Computed values

Al2Ga2N3P (Cmm2), (001) in-plane biaxial strain of +1%
functional: r²SCAN
longest center-to-vertex distance in the P coordination polyhedron: 2.230 Å
(001) out-of-plane strain: -1.072 %

AgHf4N2S (P-6m2)
functional: r²SCAN
D(E) averaged from about 0.2 eV below to about 0.2 eV above E_F: 0.398 states/eV per atom

γ-trisilicon tetranitride
functional: AM05
remark: without LO-TO splitting
top zone-centre optical mode: 957 cm-1
measured: Si3N4 (beta, P63/m): highest zone-centre phonon = 1045 cm⁻¹ (ceramic, 300 K, micro-Raman)

Ga5InP5As (P3m1)
functional: r²SCAN
cell volume per atom: 21.5 Å³/atom

CdBaO2 (P3121)
functional: GGA-PBEsol
modulus of rigidity (Hill average): 17.47 GPa
VRH Young's modulus: 48.66 GPa
second-order elastic constant C11: 105.7 GPa
second-order elastic constant C12: 74.96 GPa
second-order elastic constant C13: 57.47 GPa

Zr3CoNi2Zn3 (P-62m)
functional: HSE
calculated band gap: 0.00 eV

TiAs2S6 (R3)
functional: HSE06+D3
calculated band gap: 2.24 eV

Cu5Ge (P2/m)
functional: r²SCAN
cell volume per atom: 12.0 Å³/atom

NbOsAs (F-43m)
functional: HSE12
lowest Γ-point phonon frequency excluding acoustic modes (imaginary reported as negative): 212.5 cm-1

WMo2Re (P4/mmm)
functional: PET-OMAD-S (machine-learned potential)
cell volume per atom: 15.2 Å³/atom

Pt5Ge (C2/m)
functional: r²SCAN
remark: without LO-TO splitting
top zone-centre optical mode: 246 cm-1

CuGa2AsS2 (I-4m2), +2% uniaxial strain along [100], other dimensions held
functional: HSE
average nearest-neighbor distance ⟨d_NN⟩: 2.363 Å
shortest S–neighbor distance in the first coordination shell: 2.347 Å

Be2LiNaAs2 (P-3m1)
functional: GGA-PBEsol
formation energy: -0.41 eV atom⁻¹

Sr2IrZn (R3m)
functional: MS1
cell volume per atom: 32.9 Å³/atom

ThSe2Cl2 (C2/m)
functional: r2SCAN+D3(BJ)
conduction-band effective mass: 0.46 m0

GaSiCN (P3m1), in the unit cell of AlSiCN
functional: HSE
calculated band gap: 4.35 eV

PbOsNbLi (F-43m)
functional: N12
harmonic mean of the directional hole effective masses: 0.490 m0
modulus of rigidity (Hill average): 67.60 GPa
VRH Young's modulus: 178.7 GPa
second-order elastic constant C11: 233.9 GPa
second-order elastic constant C12: 133.3 GPa

In4Ag3ZnZr4 (Imm2)
functional: PET-MAD-S 1.6 (machine-learned potential)
polycrystalline transverse sound velocity: 2.315 km s⁻¹
Θ_D (elastic): 282.4 K

AuLi5O4 (C2/m)
functional: RPA@r2SCAN
formation energy: -1.67 eV atom⁻¹

In2ZrF6 (C2/m), -1% uniaxial strain along [100]
functional: GGA-PBEsol
lowest Γ-point phonon frequency excluding acoustic modes (imaginary reported as negative): 31.99 cm-1
mean high-frequency relative permittivity: 3.364
orientationally averaged refractive index in the long-wavelength limit: 1.834

Ag2LiPd3O6 (P2/m)
functional: r²SCAN
D(E) averaged from about 0.4 eV below to about 0.4 eV above E_F: 0.358 states/eV per atom

BeCd3Se4 (I-42m)
functional: r²SCAN
conduction-band effective mass: 0.13 m0

AlCdCuS3 (Cm), (001) in-plane biaxial strain of +2%
functional: HSE
remark: without LO-TO splitting
top zone-centre optical mode: 469 cm-1

Hf2S (P63/mmc), +1.2% uniaxial strain along [11-20]
functional: GGA-PBEsol
strain energy per atom: 1.187 meV atom⁻¹
uniaxial stress (tension positive): 1.808 GPa